Calculated properties

At the DFT-PBEsol level, BaMg<sub>2</sub>Bi<sub>2</sub> in P-3m1 shows a volume of 33.3 Å³/atom. Experimentally, it has a volume of 33.63 Å³/atom (diffraction).
At the DFT (LDA) level, V<sub>2</sub>NbN<sub>3</sub> in P-6 shows a volume of 9.6 Å³/atom.
At the DFT-PBEsol level, TiCrN<sub>2</sub> in P4/mmm (under biaxial strain of +2.4% in the (110) plane) shows a volume of 9.3 Å³/atom.
According to PET-OMat-S (machine-learned potential), vacancy-ordered double perovskite Rb<sub>2</sub>TeCl<sub>6</sub> has a volume of 32.7 Å³/atom. In experiments on Rb2TeCl6 (Fm-3m), the volume is 29.66 Å³/atom (diffraction).
According to DFT-r2SCAN, Ga<sub>2</sub>NAs in P3m1 (under biaxial strain of -1.2% in the (0001) plane) has a volume of 16.4 Å³/atom.
According to PBE+D3(BJ), ordered WSe<sub>0.75</sub>Te<sub>1.25</sub> in Pm has a volume of 23.0 Å³/atom.
At the DFT-PBEsol level, B<sub>3</sub>Sb<sub>2</sub>As in Imm2 (under biaxial strain of +0.75% in the (001) plane) shows a volume of 16.6 Å³/atom.
At the DFT-PBEsol level, Ta<sub>4</sub>Ge<sub>3</sub>C in Pm shows a volume of 15.9 Å³/atom.
At the WC level, ordered InP<sub>0.5</sub>Sb<sub>0.5</sub> in P3m1 shows a volume of 30.3 Å³/atom.
According to SevenNet-0 (machine-learned potential), cubic HfO2 in Fm-3m has a volume of 10.9 Å³/atom. When it is measured, the volume is 11.15 Å³/atom (diffraction).
At the DFT-PBE level, Cs2PdAs2 in Cmcm shows a volume of 35.6 Å³/atom.
At the DFT-PBE level, ordered Sn<sub>0.75</sub>Si<sub>0.25</sub>C in P-43m (under biaxial strain of -2.4% in the (001) plane) shows a volume of 14.3 Å³/atom.
According to DFT (LDA), In2Ga3SbAs4 in R3m has a volume of 25.5 Å³/atom.
According to DFT-PBE, LiAlPb<sub>2</sub>O<sub>6</sub> in Pmm2 has a volume of 14.0 Å³/atom.
At the PET-OMat-S (machine-learned potential) level, WMoRuO<sub>9</sub> in P4mm (under biaxial strain of +1% in the (110) plane) shows a volume of 14.0 Å³/atom.
According to SevenNet-0 (machine-learned potential), ordered Ga<sub>0.5</sub>Al<sub>0.5</sub>P in R3m (under biaxial strain of -3% in the (0001) plane) has a volume of 20.4 Å³/atom.